First-principles data

According to r2SCAN+U+rVV10, Mn₂AsCl [P3̄m1, No. 164] has a largest atomic moment of 4.50 μB, a magnetisation of 0.00 T and a lead of parallel spins over the best other order of -192.8 meV per magnetic atom. At the r2SCAN meta-GGA level, BaIrGe₂As [I4mm, No. 107] shows a formation energy of -0.66 eV/atom. According to r2SCAN+U, Mg₂VWO₆ [P1, No. 1] has a volume of 10.5 Å³/atom. According to r2SCAN meta-GGA, La2Be2O5 [C2/c] has a bulk modulus of 153 GPa. At the r2SCAN meta-GGA level, Na₃Ba₂V₂Se₈ [P1, No. 1] shows a density of 4.04 g/cm³, an energy above competing phases of 58 meV/atom and a cohesive energy of 3.79 eV/atom. At the r2SCAN+U level, LiCrTiO₄ (lithium chromium titanium oxide) [Pmc2₁, No. 26] shows a volume of 10.0 Å³/atom. At the r2SCAN+rVV10 level, Li₄VBr₆F [I4̄m2, No. 119] shows a volume of 25.0 Å³/atom. According to r2SCAN meta-GGA, LiIO₄ (lithium metaperiodate) [P2₁2₁2, No. 18] has a density of 5.03 g/cm³, an energy above competing phases of 184 meV/atom and a cohesive energy of 3.02 eV/atom. According to r2SCAN linear response, Monte Carlo, BaFe4O7 [P63/m] has a Néel temperature by linear response of 982 K. As measured, BaFe4O7 (phase not stated) has a Néel temperature of 945 K (Mossbauer spectroscopy). At the HSE06 hybrid DFT level, RbPd₂F₅ [Imma, No. 74] shows a theoretical band gap of 2.54 eV. At the r2SCAN meta-GGA level, SrFeRhAs₂ [I4̄m2, No. 119] shows a density of 6.63 g/cm³, an energy above competing phases of 37 meV/atom, a cohesive energy of 4.26 eV/atom and a states at Fermi level of 0.77 per eV per atom. At the r2SCAN meta-GGA level, LaAuSn [P6₃mc, No. 186] shows a density of 9.54 g/cm³, an energy above competing phases of -80 meV/atom, a cohesive energy of 4.49 eV/atom and a states at Fermi level of 0.11 per eV per atom. According to r2SCAN meta-GGA, SrBeH₄ [I4₁/amd, No. 141] has a theoretical least direct gap of 3.44 eV. At the r2SCAN meta-GGA level, Ba₃Nb₂Mo₂O₁₃ [I4/mmm, No. 139] shows a formation energy of -2.78 eV/atom. At the PBEsol+DMFT at 600 K level, LiMnTiBr₆ [P1̄, No. 2] shows a magnetic ions' share of the states at the poorer edge of that gap of 87 %. At the HSEsol level, chalcopyrite-type zinc silicon diphosphide shows a formation energy of -0.39 eV/atom. In experiments on it, the formation enthalpy is -123.9 kJ/mol. According to r2SCAN+U+rVV10, Fe₅O₃Br₉ [Cm, No. 8] has a volume of 28.3 Å³/atom. According to GGA-PBE, BeZrN2 [Cm] has a theoretical least direct gap of 1.97 eV. According to HSE06 hybrid DFT, Ba₃CaNb₂O₉ (barium calcium niobate) [P3̄m1, No. 164] has a theoretical band gap of 4.30 eV. At the r2SCAN meta-GGA level, ZrVB₄ [Cmmm, No. 65] shows a volume of 9.2 Å³/atom. At the r2SCAN meta-GGA level, tetragonal chromium monoboride shows a bulk modulus of 274 GPa. Experimentally, CrB (Cmcm) has a bulk modulus of 269 GPa (powder, X-ray diffraction under hydrostatic compression). At the HSEsol level, BaAl₂Se₄ [I422, No. 97] shows a theoretical band gap of 4.09 eV. At the r2SCAN meta-GGA level, KGd4O2N3 [R-3m] shows a volume of 15.9 Å³/atom. At the r2SCAN+rVV10 level, NaHg₂O₂I [Cccm, No. 66] shows a formation energy of -0.84 eV/atom.